At the PBE+D3 level, the (11-20) surface of CsBrF6 (cesium hexafluorobromate) (space group R-3, rhombohedral) (11.9 Å thick film) (remark: doubtful: it includes the strain energy of another functional's geometry) shows a surface energy σ of 0.2 J m-2. According to PBE, a neutral O vacancy defect (Vac_O) (site 4 of 4) in LaYTa2O8 (space group P2, monoclinic) (24 atoms per supercell) has an avg. 1NN radial relaxation around the defect (+ outward, − inward) of -0.035 angstrom and a maximum atomic displacement in the host lattice of 0.161 angstrom. At the PBE level, the (110) surface of W2AlSi3 (space group P4mm, tetragonal) (9.1 Å thick film) shows an electron work function of 4.3 eV. According to r2SCAN, Au substituting for Ag (Au_Ag) in MgAg2Al (space group Fm-3m, cubic) (1 of 16 replaced) (remark: doubtful: it includes the strain energy of another functional's geometry) has an energy of substitution of -0.7 eV. At the PET-OMAD-S (machine-learned potential) level, Zr2Hf2C3N (space group I4/mmm, tetragonal) shows an average volume per atom of 12 Å3/atom. At the r2SCAN level, PdNiGe2 (space group Pmn21, orthorhombic) shows a N(E) within ~0.4 eV of EF of 0.288 states/eV per atom. According to PBEsol, LaFe2P2 (space group I4/mmm, tetragonal) has a theoretical band gap Eg of 0.0 eV. In the lab, it shows a band gap of 0 eV (a metal, no gap). According to PET-MAD-S 1.6 (machine-learned potential), K substituting for Ba (K_Ba) in ThCr2Si2-type BaPd2As2 (1 of 5 replaced) has an energy of substitution of 1.9 eV. At the RPBE level, the (010) surface of ordered Sn0.5Ge0.5Se0.25Te0.75 (space group Cm, monoclinic) (10.8 Å thick film) shows an ionisation energy of 4.4 eV. According to PBE, the (010) surface of GaAl2PAs2 (space group Imm2, orthorhombic) (12.0 Å thick film) has a theoretical minimum direct band gap of 1.652 eV. At the r2SCAN+D3(BJ) level, the (001) surface of PbCl2-type thorium disulfide (space group Pnma, orthorhombic) (8.6 Å thick film) (remark: doubtful: it includes the strain energy of another functional's geometry) shows a surface energy σ of 0.7 J m-2. According to PBEsol, In substituting for Tl (In_Tl) in Mo3TlTe3 (space group P63/m, hexagonal) (1 of 4 replaced) has an energy of substitution of 0.3 eV. According to LDA, a sheet of SnZnS2 (space group R3m) (2 layers) has an electron effective mass m* of 0.52 m0. At the r2SCAN level, N substituting for O (N_O) (site 3 of 4) in ordered Zr0.25Ti0.75O2 (space group P2, monoclinic) (1 of 16 replaced) shows a total spin moment per cell of 1 Bohr magnetons and a maximum atom-resolved spin moment of 0.612 Bohr magnetons. According to SCAN, ZnGeO3 (zinc metagermanate) (space group Cm, monoclinic) has a theoretical band gap Eg of 0.0 eV. At the PBE level, the (100) surface of rutile iridium oxide (4.5 Å thick film) (remark: doubtful: it includes the strain energy of another functional's geometry) shows a surface energy σ of 1.7 J m-2. At the LAK level, HfSeS (space group P2/m, monoclinic) shows a theoretical band gap Eg of 0.9 eV. According to r2SCAN, a neutral Y vacancy defect (Vac_Y) in YCuAs2 (space group P4/nmm, tetragonal) (32 atoms per supercell) has an avg. 1NN radial relaxation around the defect (+ outward, − inward) of -0.028 angstrom and a maximum atomic displacement in the host lattice of 0.163 angstrom. According to MACE-MPA-0+D3(BJ) (machine-learned potential), ZrTi3S5O3 (space group Amm2, orthorhombic) (remark: doubtful: the cell and its end members may not have kept one structure) has a ZrTi3O8–ZrTi3S8 mixing energy (Cmmm endmembers as reference) of 111.0 meV/atom. At the LDA level, a (100) film of PtZnAl4 (about 9 Å thick, with Ga for the outermost Al) shows an electron work function of 4.4 eV. At the PBEsol level, a neutral Ga vacancy defect (Vac_Ga) in CuPt-type Ga0.5In0.5As (28 atoms per supercell) shows a theoretical E_LUMO − E_HOMO of 0.000 eV. At the r2SCAN level, a 2D sheet of ordered Hf0.5Zr0.5Te0.75Se0.75S0.5 shows an ionisation energy of 5.3 eV. At the HSE06@PBE level, the (11-20) surface of ordered InGa0.5Al0.5O3 (space group R-3, rhombohedral) (5.3 Å thick film) shows a theoretical minimum direct band gap of 3.118 eV. At the PBE level, a neutral Sc vacancy defect (Vac_Sc) (site 3 of 3) in ordered Sc0.6In0.2Al0.2N (space group Imm2, orthorhombic) (30 atoms per supercell) shows a theoretical widest band gap in the vicinity of the Fermi level of 1.644 eV and a theoretical E_LUMO − E_HOMO of 0.000 eV. At the r2SCAN level, a neutral N vacancy defect (Vac_N) in anti-NiAs-type niobium nitride (in the nitrogen-rich limit, using a cell of 36 atoms) (remark: doubtful: it includes the strain energy of another functional's geometry) shows an E_f of 2.8 eV. At the PBE level, NiZnSn2 (space group P-3m1, trigonal) (-2% biaxial strain in the (0001) plane) shows a N(E) within ~0.4 eV of EF of 0.401 states/eV per atom. At the r2SCAN level, the (110) surface of LiPd2Sn (space group Fm-3m, cubic) (6.6 Å thick film) shows a N(E) within ~0.2 eV of EF of 0.412 states/eV per atom. According to LDA, a neutral Zn vacancy defect (Vac_Zn) (6-fold site) in ordered inverse spinel zinc orthotitanate (relative to the pure elements, supercell of 28 atoms) (remark: doubtful: it includes the strain energy of another functional's geometry) has an E_f of 5.5 eV. According to PBEsol, the (100) surface of Co3Pd (space group Imm2) (5.1 Å film) has an electron work function of 4.5 eV. According to RPBE, the (111) surface of Al3Ag (space group Pm-3m) (9.4 Å film) (remark: doubtful: it includes the strain energy of another functional's geometry) has a surface energy σ of 0.5 J m-2. According to MACE-MPA-0 (machine-learned potential), Ge2ScBi3Se4Te4 (space group Pmm2) has an average volume per atom of 31 Å3/atom. At the PBE+D3 level, a 2D sheet of t-barium tetrafluorostannate (2L) (remark: doubtful) shows a hole conductivity effective mass (directional harmonic mean) of 2.165 m0.